First-principles data

compound & symmetry & case & method & remark & result & experiment \\
\hline
ordered Mg$_{0.5}$Zn$_{0.5}$Se & R-3m & - & r2SCAN & - & electron effective mass 0.24 m_0 & - \\
InBN$_2$ & P-4m2 & - & PET-OMAD-S (machine-learned potential) & - & compression modulus 213 GPa & - \\
NiCu$_2$Al & F-43m & - & PET-OMat-S (machine-learned potential) & - & formation enthalpy -0.27 eV per atom & - \\
GaAl2N3 & I4/mmm & +3% uniaxial strain along [100], other dimensions held & HSE06@PBE & - & computed band gap 3.59 eV & GaAl2N3 (alloy, P63mc): band gap = 4.87 eV (film, optical transmittance and reflectance) \\
cubic KMgCl$_3$ & - & - & LDA & - & computed band gap 4.16 eV & - \\
TlScSe$_2$ & I4/mcm & - & vdW-DF2 & - & hole eff. mass (directional harmonic avg.) 1.010 m_0 & - \\
L12 ScGa$_3$ & - & on the lattice of ScAl3 & PBEsol & - & average nearest-neighbor distance 2.879 angstrom; ⟨d$_{NN}$⟩ (Ga site, 12-fold coordination) 2.879 angstrom & - \\
C15 LaRh$_2$ & Fd-3m & - & PET-OMat-S (machine-learned potential) & - & cell volume per atom 19.0 A^3/atom & volume = 18.49 Å³/atom (diffraction) \\
Zr$_2$HfC & P6$_3$/mmc & - & PET-OMat-S (machine-learned potential) & - & frequency of the lowest Γ-point optical mode (negative values denote imaginary frequencies) 42.20 1/cm & - \\
Ti$_2$In & I4/mmm & - & PET-OMAD-S (machine-learned potential) & - & formation enthalpy -0.18 eV per atom & - \\
NaInSe2 & R-3m & at 4 GPa & PBE & - & computed minimum direct energy gap 1.385 eV & - \\
ε-HfH$_2$ & - & - & PET-OMAD-S (machine-learned potential) & - & cell volume per atom 8.5 A^3/atom & volume = 8.79 Å³/atom (diffraction) \\
Zn$_4$S$_3$O & P-43m & - & LDA & - & cell volume per atom 16.7 A^3/atom & - \\
B1 SrO & - & +0.75% biaxial strain in the (001) plane & PBEsol & doubtful & electron effective mass 0.51 m_0 & unstrained SrO (Fm-3m): electron mass = 0.77 m_e (polaron, Hall mobility) \\
BaPd & Cmcm & - & PET-OMAD-S (machine-learned potential) & - & Hill shear modulus 13.90 GPa; Young's modulus E in the Hill approximation 36.60 GPa; Poisson's ratio (Voigt–Reuss–Hill average) 0.317; longitudinal sound velocity v$_l$ (polycrystalline) 2.731 km/s; polycrystalline transverse sound velocity 1.415 km/s; Debye temperature from elastic constants 153.2 K & - \\
Ag & - & at 20 GPa & PBE+D3(BJ) & - & cell volume per atom 14.9 A^3/atom & Ag (Fm-3m) at ambient pressure: volume = 16.87 Å³/atom (diffraction) \\
γ-CuTi-type TiAg & - & - & r2SCAN & - & mean density of states in a window of roughly ±0.2 eV centred on E$_F$ 0.422 states/eV per atom; intraband plasma frequency ω$_p$ (isotropic average) 4.402 eV; ħω_p,ab 4.800 eV; Drude ħω_p (c-axis component) 3.471 eV; mean ρ$_0$ × λ over crystal directions 17.87 10⁻¹⁶ Ω m²; (ρλ)_ab 16.64 10⁻¹⁶ Ω m² & - \\
Au$_2$CuAl & I-4m2 & - & r2SCAN & - & elastic constant C$_{33}$ 210.4 GPa; elastic constant C$_{44}$ 41.57 GPa; intraband plasma frequency ω$_p$ (isotropic average) 6.734 eV; ħω_p,ab 7.232 eV; Drude ħω_p (c-axis component) 5.608 eV; mean ρ$_0$ × λ over crystal directions 11.84 10⁻¹⁶ Ω m² & - \\
rock-salt NbC & - & at 7.5 GPa & PBEsol & - & computed band gap 0.00 eV & NbC (Fm-3m) at ambient pressure: band gap = 0 eV (a metal, no gap) \\
C & Fd-3m & -0.8% uniaxial strain along [001] & GFN1-xTB (tight binding) & - & cell volume per atom 5.5 A^3/atom & unstrained C (Fd-3m): volume = 5.67 Å³/atom (diffraction) \\
NbAl$_3$ & I4/mmm & on the lattice of CuAl3 & PBEsol & - & average nearest-neighbor distance 2.754 angstrom; ⟨d$_{NN}$⟩ (Nb site, 12-fold coordination) 2.754 angstrom & - \\
Ba-I & - & at 3 GPa & PBEsol & - & cell volume per atom 46.0 A^3/atom & Ba (Im-3m) at ambient pressure: volume = 63.44 Å³/atom (300 K, diffraction) \\
YAg$_2$Sn & Fm-3m & - & LDA & - & frequency of the lowest Γ-point optical mode (negative values denote imaginary frequencies) 96.97 1/cm & - \\
cubic ReO$_3$ & - & at 20 GPa & PBE & - & mean density of states in a window of roughly ±0.2 eV centred on E$_F$ 0.198 states/eV per atom; average v$_F$ 9.388 10⁵ m/s & - \\